HSE gives orthorhombic GaInPAs (P2221) a lattice constant a of 5.758 Å, a cell parameter along the b axis of 5.805 Å, a c-axis length of 5.754 Å, a crystallographic density Dx of 5.015 g/cm3, an average nearest-neighbor distance of 2.454 Å and an average bond length from Ga to its 4 closest atoms of 2.435 Å.

r²SCAN gives Nb substituting for Zr in HfZrMoZn (P4mm) (1 in 8) a lattice constant a of 3.384 Å, a c-axis length of 6.380 Å, an avg. dopant–NN distance (14 neighbors) of 3.040 Å and a relative change in volume per atom of -0.822 %.

r²SCAN predicts that tetragonal PdCoCaGe2 (I-4m2) has a lattice constant a of 4.159 Å and a c-axis length of 10.18 Å.

GGA-PBEsol predicts that Fe_{Ti} (site 2 of 3) in monoclinic ordered Zr0.5Ti0.5N (C2) (1 out of 8) has a lattice constant a of 10.79 Å, a cell parameter along the b axis of 6.243 Å, a c-axis length of 5.367 Å, an avg. dopant–NN distance (6 neighbors) of 2.209 Å and a relative change in volume per atom of 0.214 %.

GGA-PBEsol predicts that Se_{Sb} in monoclinic In7As5Sb2 (C2/m) (1 out of 4) has a lattice constant a of 7.003 Å, a cell parameter along the b axis of 28.69 Å, a c-axis length of 4.035 Å, an avg. dopant–NN distance (6 neighbors) of 2.880 Å and a relative change in volume per atom of -1.033 %.

HSE gives orthorhombic Cd2BeO3 (Cmc21) a lattice constant a of 10.05 Å, a cell parameter along the b axis of 5.755 Å and a c-axis length of 5.001 Å.

r²SCAN gives S_{B} in monoclinic Mg2B (C2/m) (1 out of 18) a lattice constant a of 5.448 Å, a cell parameter along the b axis of 3.145 Å, a c-axis length of 11.35 Å, an avg. dopant–NN distance (3 neighbors) of 1.968 Å and a relative change in volume per atom of 1.441 %.

r²SCAN predicts that Sc_{Hf} in cubic Ag3HfS4 (P-43m) (1 out of 4) has a lattice constant a of 6.090 Å, an avg. dopant–NN distance (4 neighbors) of 2.410 Å and a relative change in volume per atom of -0.890 %.

GGA-PBEsol predicts that Cu_{Ni} in half-Heusler NiYbSb (1 out of 8) has a lattice constant a of 6.273 Å, an avg. dopant–NN distance (8 neighbors) of 2.746 Å and a relative change in volume per atom of 0.556 %.

HSE gives S substituting for Br in Ba2F2BrI (P4mm) (1 in 4) a lattice constant a of 4.524 Å, a c-axis length of 8.245 Å, an avg. dopant–NN distance (8 neighbors) of 3.315 Å and a relative change in volume per atom of 0.108 %.

r²SCAN predicts that Fe substituting for W in TiNbWAl5 (P4/mmm) (1 in 4) has a lattice constant a of 3.897 Å, a c-axis length of 8.290 Å, an avg. dopant–NN distance (12 neighbors) of 2.791 Å and a relative change in volume per atom of -0.328 %.

r²SCAN predicts that hexagonal Al6Sc2Y (P6/mmm) has a lattice constant a of 7.750 Å, a c-axis length of 3.326 Å, a crystallographic density Dx of 3.271 g/cm3, an average nearest-neighbor distance of 2.715 Å and a shortest interatomic distance of 2.536 Å.

r²SCAN gives Ga_{Si} in orthorhombic magnesium orthosilicate (Fddd) (1 out of 4) a lattice constant a of 5.859 Å, a cell parameter along the b axis of 9.444 Å, a c-axis length of 10.78 Å, an avg. dopant–NN distance (4 neighbors) of 1.824 Å and a relative change in volume per atom of 2.315 %.

Measurements on Fe4As2O11 (P-1) find a = 6.461, b = 6.594, c = 5.036 Å (X-ray diffraction, on the paper's own axes) and a density of 4.87 g/cm³ (angelellite). r²SCAN predicts that angelellite (Fe4As2O11) (remark: not the ground state) has a lattice constant a of 5.060 Å, a cell parameter along the b axis of 6.519 Å, a c-axis length of 6.613 Å, a crystallographic density Dx of 4.758 g/cm3, an average nearest-neighbor distance of 1.778 Å and an average bond length from As to its 4 closest atoms of 1.703 Å.

Experimentally, AuTi3 (Pm-3n) has a = 5.097 Å (A15). r²SCAN gives β-AuTi3 a lattice constant a of 5.088 Å.

r²SCAN gives Se_{P} (site 3 of 4) in orthorhombic ordered In0.125Ga0.875P (Amm2) (1 out of 16) a lattice constant a of 7.827 Å, a cell parameter along the b axis of 7.907 Å, a c-axis length of 10.95 Å, an avg. dopant–NN distance (4 neighbors) of 2.543 Å and a relative change in volume per atom of 1.342 %.